Simulation summary

Formula; Space group; Case; Functional; Result; observed
hexagonal lanthanum trichloride; -; -; DFT-PBE; "a 7.592 angstrom; unit cell dimension c 4.372 angstrom"; a = 7.478, c = 4.375 Å
YbSi; Cmcm; -; DFT-r2SCAN; "a 4.492 angstrom; cell length b 10.54 angstrom; unit cell dimension c 3.869 angstrom; ρ 7.295 g/cm3; mean nearest-neighbour distance 2.738 angstrom; shortest nearest-neighbor distance 2.425 angstrom"; a = 4.19, c = 3.77 Å (on the paper's own axes), density 8.169 g/cm³ (X-ray)
ordered In₀.₅Ga₀.₅AlO₃; Cm; substitutional Cd impurity at the Al site (Cd_Al) (6-fold site), substituted fraction x = 1/6; DFT-PBE; "a 12.85 angstrom; cell length b 3.162 angstrom; unit cell dimension c 5.911 angstrom; ⟨d⟩ from the doped site to its 6 NNs 2.301 angstrom; relative variation of the volume per atom 4.921 %"; -
TaTi₃Si₄; Pmmm; -; DFT-r2SCAN; "a 3.580 angstrom; cell length b 4.377 angstrom; unit cell dimension c 7.551 angstrom"; -
MgCdZnO₃; Cm; substitutional La impurity at the Mg site (La_Mg) (site 1 of 2), doped with 25% lanthanum; DFT-PBEsol; "a 12.28 angstrom; cell length b 3.460 angstrom; unit cell dimension c 8.073 angstrom; ⟨d⟩ from the doped site to its 4 NNs 2.282 angstrom; relative variation of the volume per atom 5.408 %"; -
Nb₇MoN₈; Pmm2; -; DFT-r2SCAN; "a 2.959 angstrom; cell length b 11.17 angstrom; unit cell dimension c 5.119 angstrom"; -
trigonal barium silicide; P3̄m1; substitutional Sr impurity at the Ba site (Sr_Ba), substituted fraction x = 1/9; DFT-PBE; "a 4.072 angstrom; unit cell dimension c 5.339 angstrom; ⟨d⟩ from the doped site to its 6 NNs 3.287 angstrom; relative variation of the volume per atom -0.657 %"; -
B₂NP; P3m1; substitutional Si impurity at the P site (Si_P), substituted fraction x = 1/9; DFT-PBEsol; "a 2.863 angstrom; unit cell dimension c 4.891 angstrom; ⟨d⟩ from the doped site to its 4 NNs 1.927 angstrom; relative variation of the volume per atom -0.143 %"; -
Co23B6; Fm-3m; -; DFT-PBE; a 10.41 angstrom; a = 10.462 Å (diffraction)
cubic Ca₃PCl₃; -; substitutional Ge impurity at the P site (Ge_P), substituted fraction x = 1/4; DFT-PBE; "a 5.743 angstrom; ⟨d⟩ from the doped site to its 6 NNs 2.923 angstrom; relative variation of the volume per atom 1.564 %"; -
HfSnSe₄; P3̄m1; -; PBE+D3(BJ); "a 3.777 angstrom; unit cell dimension c 12.16 angstrom"; -
PtNiGe; I4̄m2; substitutional Zn impurity at the Ni site (Zn_Ni), doped with 20% zinc; DFT-PBE; "a 3.794 angstrom; unit cell dimension c 6.598 angstrom; ⟨d⟩ from the doped site to its 8 NNs 2.648 angstrom; relative variation of the volume per atom 2.220 %"; -